DFT results

PBE run on L12 Fe3Ga in Pm-3m, +1.5% biaxial strain in the (001) plane finished: density of states within about 0.2 eV of the Fermi level = 0.483 states/eV per atom, mean Fermi velocity = 2.777 10⁵ m/s, spin polarisation near the Fermi level = -19.23 %, largest spin moment on one atom = 2.389 μB [observed: unstrained Fe3Ga (Fm-3m): ordered moment = 1.7 μB (for Fe)]
PBEsol run on C5 Si4 Ti1 in P3m1 finished: hole mass (harmonic mean over directions) = 0.748 m_e
LDA run on rock-salt LaS in Fm-3m finished: elastic constant C44 = 19.58 GPa, Poisson's ratio (Hill average) = 0.314, longitudinal speed of sound in a polycrystal = 5.091 km/s, transverse speed of sound in a polycrystal = 2.653 km/s, elastic Debye temperature = 305.4 K [observed: Debye temperature = 276 K (calorimetric, low-temperature specific heat)]
r2SCAN run on Al1 Au3 Ga2 S3 Se3 in Cm (remark: doubtful: it includes the strain energy of another functional's geometry) finished: energy of formation = -0.38 eV per atom
PBEsol run on Sc3AlN4 in Pm finished: computed smallest direct gap = 1.629 eV
PBE run on platinum (Pt) finished: density of states within about 0.2 eV of the Fermi level = 1.885 states/eV per atom, mean Fermi velocity = 4.119 10⁵ m/s, shear modulus (Hill average) = 56.74 GPa, Young's modulus (Hill average) = 158.4 GPa, elastic constant C11 = 312.8 GPa, elastic constant C12 = 222.8 GPa [observed: shear modulus = 61 GPa (fcc), Young's modulus = 173 GPa (293 K, 99.9% Pt), C11 = 346.7 GPa (fcc, 298 K), C12 = 250.7 GPa (single crystal, 300 K)]
rev-vdW-DF2 run on Bi1 Co1 S3 in P4mm finished: density of states within about 0.2 eV of the Fermi level = 0.680 states/eV per atom
r2SCAN run on Co3 Fe1 Mn1 Ni3 in P-4m2 finished: energy of formation = -0.09 eV per atom
PBE run on Al7 Co4 Cu3 in P3m1, -0.8% uniaxial strain along [11-20] finished: mean transverse strain = 0.240 %
PET-OMat-S (machine-learned potential) run on Al6 Ta1 Ti1 in C2/m finished: volume = 15.9 Å³ per atom
PBEsol run on rubidium iron tetrafluoride (RbFeF4) in P4/mmm, +2% biaxial strain in the (001) plane finished: volume = 16.6 Å³ per atom [observed: unstrained RbFeF4 (Pbcm): volume = 15.10 Å³/atom (diffraction)]
LDA run on Na1 O1 Tl1 in P4/nmm finished: energy of formation = -0.80 eV per atom
PET-OMat-S (machine-learned potential) run on Fe2 Mn1 Ni3 in Pmmm, +0.75% biaxial strain in the (100) plane finished: energy relative to the unstrained cell = 1.351 meV/atom, mean in-plane stress, positive in tension = 2.480 GPa
SevenNet-0 (machine-learned potential) run on Ag1 Cu1 Pd1 Sn1 in Pm finished: bulk modulus = 105 GPa
Stillinger-Weber (force field) run on Cd6 S2 Se3 Te1 in P31m, +2.4% uniaxial strain along [0001] finished: volume = 28.0 Å³ per atom
AM05 run on Cr1 Mn1 Te2 in P-3m1 finished: computed band gap = 0.00 eV
rev-vdW-DF2 run on Ge2BiSbTe5 in R3m finished: volume = 31.3 Å³ per atom
PBEsol run on Al2 As1 Sb1 in P-4m2, +1% biaxial strain in the (001) plane finished: hole mass (harmonic mean over directions) = 0.178 m_e, energy relative to the unstrained cell = 1.375 meV/atom, mean in-plane stress, positive in tension = 0.894 GPa
r2SCAN run on ZrSiC2 in P3m1, +2% uniaxial strain along [1-100] finished: computed band gap = 1.03 eV
PBE run on LiHTa2O6 in R3 finished: energy of formation = -2.22 eV per atom
SevenNet-0 (machine-learned potential) run on Li2Pd4BiAsO8 in P4mm finished: energy of formation = -1.03 eV per atom
LDA run on Cd2SeTe in P3m1 (remark: doubtful: the gap is so narrow that the bands may be crossed or inverted) finished: computed smallest direct gap = 0.068 eV
GFN1-xTB (tight binding) run on Ge1 Sn1 in F-43m, at 4.5 GPa finished: volume = 26.6 Å³ per atom
revPBE run on O5 V1 W1 in I4mm finished: volume = 17.1 Å³ per atom
PBE run on Mg1 O4 Zn3 in P3m1, -3% uniaxial strain along [0001], other dimensions held (remark: doubtful) finished: mean electronic relative permittivity = 4.342
PBE+D3(BJ) run on Al2 Si2 Sr1 in P-3m1, +3% biaxial strain in the (0001) plane finished: density of states within about 0.2 eV of the Fermi level = 0.142 states/eV per atom
HSE06@PBE run on P1 Pb1 Sb1 Si1 in R3m finished: computed smallest direct gap = 1.711 eV
vdW-DF run on Mg1 Pb1 Se1 Te1 in R3m finished: lowest optical phonon at the zone centre (negative if imaginary) = 52.08 cm⁻¹
PBEsol run on 6H-carborundum in P6_3mc finished: shear modulus (Hill average) = 186.4 GPa, Young's modulus (Hill average) = 436.8 GPa, elastic constant C11 = 494.2 GPa, elastic constant C12 = 114.6 GPa, elastic constant C13 = 57.58 GPa [observed: shear modulus = 183 GPa (α (mainly 6H), ceramic, pressureless sintered with B, residual graphite, density 3.163 g/cm3, ultrasonic wave speeds), Young's modulus = 410 GPa (α (mainly 6H), ceramic, 99.3% dense, sintered with 3700 ppm B, minor graphite), C11 = 500 GPa (6H, 70 to 300 K), C12 = 92 GPa (6H, 300 K, ultrasonic resonance), C13 = 52 GPa (6-layer polytype, single crystal, 300 K)]
MACE-MPA-0 (machine-learned potential) run on CrMnPGe in Cm, -2% uniaxial strain along [100] (remark: doubtful: it relaxed to a cell whose proportions differ from the given one's by over 8%) finished: volume = 12.8 Å³ per atom
PBE0 run on ZrO2 in P42/nmc finished: computed band gap = 6.44 eV [observed: band gap = 5.8 eV (tetragonal)]
PET-OMAD-S (machine-learned potential) run on B5 P3 Sb2 in R3m finished: volume = 14.0 Å³ per atom